Computed values

1. TaSiC2 (space group P63mc): PET-MAD-S 1.6 (machine-learned potential) volume 12.3 Å³/atom
2. MgCd2P2 (space group No. 164), under an applied pressure of 6 GPa: GGA-PBEsol volume 18.7 Å³/atom
3. Mg3Bi (space group No. 221): rSCAN volume 24.1 Å³/atom
4. Ca4BiAs (space group No. 107), under an applied pressure of 0.5 GPa: GGA-PBEsol volume 29.0 Å³/atom
5. tantalum(IV) carbide (TaC) (space group No. 189): MACE-MPA-0 (machine-learned potential) volume 12.2 Å³/atom; vs experimental value: TaC (Fm-3m): volume = 11.04 Å³/atom (diffraction)
6. InGaO3 (space group No. 8), +1.5% [010] uniaxial strain: PBE+D3 volume 12.5 Å³/atom; vs experimental value: unstrained InGaO3 (P63/mmc): volume = 11.42 Å³/atom (diffraction)
7. Pb2BiVO6 (space group No. 123): GGA-PBEsol (remark: not the ground state) volume 14.0 Å³/atom; vs experimental value: Pb2BiVO6 (Pc): volume = 16.36 Å³/atom (diffraction)
8. alpha-Ti3C2Si, +3% (0001) biaxial strain: CHGNet 0.3.0 (machine-learned potential) volume 12.4 Å³/atom; vs experimental value: unstrained Ti3C2Si (P63/mmc): volume = 11.96 Å³/atom (diffraction)
9. tantalum(V) oxide (Ta2O5) (space group No. 65), +2% [010] uniaxial strain: GGA-PBE volume 14.2 Å³/atom; vs experimental value: unstrained Ta2O5 (Pmmm): volume = 12.73 Å³/atom (diffraction)
10. rock salt lead monotelluride (space group No. 225), +1.5% [001] uniaxial strain: PW91 volume 35.5 Å³/atom; vs experimental value: unstrained PbTe (Fm-3m): volume = 33.73 Å³/atom (diffraction)
11. Y2CoAgBi2 (space group R3m): MACE-MPA-0 (machine-learned potential) volume 24.8 Å³/atom
12. MgScGaO4 (space group No. 160), +3% (0001) biaxial strain: r²SCAN volume 11.6 Å³/atom
13. Nb2TaGeO8 (space group No. 25), under an applied pressure of 2 GPa: PET-MAD-S 1.6 (machine-learned potential) volume 10.6 Å³/atom
14. hcp elemental cadmium (space group No. 194): GGA-PBEsol volume 21.2 Å³/atom; vs experimental value: volume = 21.59 Å³/atom (diffraction)
15. Pr3Ni2Au6Ge3 (space group Pnnm): GGA-PBE volume 20.0 Å³/atom
16. orthorhombic stannous sulfide (space group No. 62): rVV10 volume 26.0 Å³/atom; vs experimental value: volume = 24.54 Å³/atom (diffraction)